formula; symmetry; case; functional; remark; computed energy band gap [eV]; measured
Sc5InN6; R3, #146; lattice fixed to that of InGa5N6; PBEsol; -; 3.2; -
zinc-blende SiGe; F-43m; -; GW (G₀W₀@PBE); -; 1.0; Si0.5Ge0.5 (alloy, amorphous): optical gap 1.45 eV (film, hydrogenated a-Si,Ge:H, about 50 at.% Ge, glow discharge, Tauc plot)
Ba2ZrPbO6; I4/m; +1.6% biaxial strain in the (001) plane, other dimensions held; HSE06@PBE; -; 3.6; -
paraguanajuatite (bismuth selenide); -; -; HSE06@PBE; -; 0.5; band gap 0.2 eV (trigonal layered, optical measurement)
YIn2GaO6; R3; -; r²SCAN; -; 2.6; -
TiAl2BaO6; R32, #155; -; HSE06; -; 2.8; -
AlGa2LuO6; Cm, #8; -; HSE06@PBE; -; 4.7; -
Zn4SSeTe2; Pm; -; GLLB-SC; -; 0.9; -
B20 ruthenium monosilicide; -; -; GW (G₀W₀@PBEsol); doubtful: the step to a band edge, which was taken from another method's bands, may not hold here; 0.4; band gap 0.26 eV (electrical transport)
NbLiS3; R-3, #148; uniaxial [1-100] strain of -0.75%; PBEsol; -; 0.8; -
double perovskite Pb2MgTeO6; Fm-3m, #225; -; HSE06@PBE; -; 3.9; -
In3Ga3N4As2; P3m1; +2.25% uniaxial strain along [0001], other dimensions held; PBE; -; 0.0; -